When Cd4TeSe3 (P-43m, no. 215) is calculated with DFT-PBE, the volume is 31.3 Å³/atom.
When the P_O defect (next to 6 Mg) in Mg6CdZnO8 (P4/mmm, no. 123) (substituted fraction x = 1/16) is calculated with SevenNet-0+D3(BJ) (machine-learned potential), the substitution energy is 6.74 eV.
When the neutral V_Zn defect in spinel ZnAl2S4 (28-atom supercell, referenced to the pure elements) is calculated with DFT (LDA) (remark: doubtful), the defect formation energy is 3.89 eV.
When the (110) HfCd surface (P4/nmm, no. 129) (t_film = 6.4 Å) is calculated with DFT-PBEsol, the computed band gap is 0.00 eV.
We ran DFT-PBE on the (100) LaCu2Si2 surface (I4/mmm, no. 139) (t_film = 6.2 Å) (remark: doubtful) and found that its density of states within about 0.2 eV of the Fermi level is 0.609 states/eV per atom.
We ran DFT-HSE06 on the neutral F_i defect in Si2GeO6 (C2, no. 5) (36-atom supercell) and found that its computed widest gap near the Fermi level is 4.210 eV, its computed gap between filled and empty levels is 2.109 eV, its net spin moment of the cell is 1 μB and its largest spin moment on one atom is 0.566 μB.
When the neutral V_Te defect (site 2 of 3) in Mo2SeTe3 (P3m1, no. 156) (24-atom supercell) is calculated with rev-vdW-DF2, the computed gap between filled and empty levels is 0.000 eV.
When the (10-10) CaLiAs surface (P-62m, no. 189) (t_film = 12.4 Å) is calculated with HSE06@PBE, the computed smallest direct gap is 1.392 eV.
We ran DFT-PBE on In6Ga4P6SbAs3 (Pm, no. 6) and found that its density is 4.782 g/cm³, its mean distance to the nearest neighbour is 2.524 Å, its lattice constant a is 7.260 Å, its lattice constant b is 4.189 Å, its lattice constant c is 17.30 Å and its β of the conventional cell is 98.02 °.
When NaCuO (I4/mmm, no. 139) is calculated with DFT-PBEsol, the volume is 14.9 Å³/atom. In experiments on it, the volume is 15.27 Å³/atom (diffraction).
We ran DFT-PBEsol on the neutral V_Ti defect (next to 12 Re and 4 Ti) in Re24Ti5 (I-43m, no. 217) (29-atom supercell) and found that its mean outward shift of the defect site's first shell of neighbours is -0.025 Å and its largest shift of a host atom is 0.111 Å.
When the (010) SiSn surface (Imm2, no. 44) (hydrogen-terminated film, 3.7 Å thick) is calculated with DFT-r2SCAN, the distance between the film's outermost nuclei other than H is 1.065 Å and the shortest distance between two atoms other than H is 2.589 Å.
We ran DFT-r2SCAN on the (110) ThCoGa4 surface (Cmcm, no. 63) (t_film = 8.0 Å) and found that its surface energy is 1.41 J/m2.
When the (11-20) Al3PAs2 surface (P3m1, no. 156) (t_film = 7.9 Å) is calculated with PET-OMAD-S (machine-learned potential), the surface energy is 0.84 J/m2.
When the Mg_Al defect (site 2 of 2) in GaAlAs2 (P3m1, no. 156) (substituted fraction x = 1/8) is calculated with PET-MAD-S 1.6+D3(BJ) (machine-learned potential), the substitution energy is 0.55 eV.
When the Cl_S defect (site 2 of 3) in HfSnS3Se (P3m1, no. 156) (substituted fraction x = 1/12) is calculated with vdW-DF-cx, the computed widest gap near the Fermi level is 0.660 eV and the computed gap between filled and empty levels is 0.000 eV.
We ran Stillinger-Weber (force field) on Zn2CdHg3S3Te3 (Cm) and found that its bulk modulus is 63 GPa.
When a neutral O vacancy (site 2 of 3) in MgZn5O6 (P31m) (36-atom cell, from the pure elements) is calculated with MACE-MPA-0 (machine-learned potential), the defect formation energy is 4.32 eV.
When the (110) NaYAgIn surface (P4mm, no. 99) (t_film = 10.3 Å) is calculated with DFT-PBE, the mean distance to the nearest neighbour is 3.050 Å, the distance between the film's outermost nuclei is 8.373 Å and the shortest distance between two atoms is 2.931 Å.
When Zn2ScGa3O8 (R-3m, no. 166) is calculated with DFT-PBE, the bulk modulus is 160 GPa.
When the (11-20) NaSnN surface (P6_3mc, no. 186) (t_film = 10.0 Å) is calculated with PET-MAD-S 1.6+D3(BJ) (machine-learned potential), the surface energy is 0.99 J/m2.
We ran DFT-PBEsol on ScGe2NbTe8 (Cm) and found that its energy of formation is -0.40 eV/atom.
When a two-dimensional (2D) nanosheet of AlGaCl6 (C2, no. 5) (number of layers: 1) is calculated with PBE+D4 (remark: doubtful), the mean electron mass is 1.33 m_e.
When Zn2STe (P3m1, no. 156) is calculated with HSE06@PBE, the computed band gap is 1.14 eV. Experiment gives ZnS0.5Te0.5 (alloy) a band gap of 2.36 eV.